| compound | space group | system | experimental value | functional | remark | result |
|---|---|---|---|---|---|---|
| wurtsalt ZnZrN2 | P3m1 | - | - | DFT-HSE06 | - | theoretical band gap 3.21 eV |
| BaAu2SiSe4 | I222 | - | - | DFT-HSE06 | - | theoretical least direct gap 1.78 eV; theoretical band gap with spin-orbit coupling 1.51 eV |
| MgCdO2 | R-3m | - | - | DFT-r2SCAN | - | magnetic moment 0.00 μB per atom |
| TiCoBi | F-43m | (110) surface, non-spin-polarized | - | DFT-PBEsol | - | ionization energy 4.27 eV |
| Ti3NbC4 | Pm-3m | - | - | DFT-r2SCAN | - | bulk modulus 278 GPa |
| Li3Ca2Ni3N3 | P2/m | - | - | DFT-r2SCAN | - | bulk modulus 77 GPa |
| FeGaGe | Fddd | - | - | r2SCAN+DMFT at 600 K with a fixed double counting, paramagnetic | - | paramagnet's gap by DMFT 0.0 eV; largest instantaneous local moment along one axis by DMFT 1.90 μB; lasting local moment by DMFT 0.90 μB |
| BiInTe2 | R-3m | - | - | r2SCAN+rVV10 | - | shear modulus 24 GPa; Young's modulus 60 GPa |
| LiPbF5 | C2/c | (010) surface | - | DFT-r2SCAN | - | surface energy 0.23 J/m² |
| pekovite (SrSi2B2O8) | - | - | - | DFT-r2SCAN | - | bulk modulus 98 GPa |
| MgZn2S3 | Cmc21 | - | - | DFT-HSE06 | - | theoretical least direct gap 3.88 eV |
| Zr6Os7Ga16 | Fm-3m | - | - | DFT-r2SCAN | - | magnetic moment 0.00 μB per atom |
| Ti8O13 | C2/m | - | - | r2SCAN, harmonic | - | lowest optical phonon at Γ (negative if imaginary) by r2SCAN 87 cm⁻¹; highest phonon at Γ without the LO shift by r2SCAN 632 cm⁻¹; lowest phonon among the waves that double the cell (negative if imaginary) by r2SCAN 52 cm⁻¹; most imaginary phonon (negative, or 0 if there is none) by r2SCAN 0 cm⁻¹; top of the phonon spectrum by r2SCAN 672 cm⁻¹; mean phonon frequency by r2SCAN 370 cm⁻¹ |
| ZnSn2O5 | Cmcm | - | - | DFT-r2SCAN | - | volume 13.1 Å³ per atom |
| Y2Se3 | Fddd | - | - | diffusion Monte Carlo on cohesion (with LDA's fixed nodes) | - | cohesive energy by diffusion Monte Carlo 5.57 eV per atom |
| Zr5Mo | C2/m | - | - | DFT-r2SCAN | - | bulk modulus 98 GPa |
| V2Cr2C3 | Cmcm | (023) surface | - | DFT-r2SCAN | - | surface energy 2.25 J/m² |
| BaSn3S4 | P21/m | - | - | the Wannier-Mott model (on r2SCAN's masses and permittivity) | by the Wannier-Mott model | binding energy of the lowest singlet exciton on G0W0's levels 0.0379 eV |
| SmCrTeO6 | P-31c | - | - | DFT-HSE06 | 4f moments left out | largest atomic moment 2.45 μB; magnetisation 0.00 T; lead of parallel spins over the best other order -4 meV per magnetic atom |
| Ag2BeSnS4 | I-4 | - | - | r2SCAN+rVV10 | - | formation energy -0.54 eV per atom |
| Fe2CuGe2 | Pmma | - | band gap = 0 eV (a metal, no gap) | DFT-r2SCAN | - | theoretical band gap 0.00 eV |
| TiPdGe | Pnma | - | - | DFT-r2SCAN | - | bulk modulus 165 GPa |
| AgInSiS4 | I-4 | - | - | HSE06 with spin-orbit coupling | - | excess of the least direct gap over the band gap by HSE06 with spin-orbit coupling 0.33 eV; narrowing of HSE06's band gap by spin-orbit coupling 0.00 eV |
| AgMnF6 | P-1 | (111) surface | - | DFT-r2SCAN | - | surface energy 0.39 J/m² |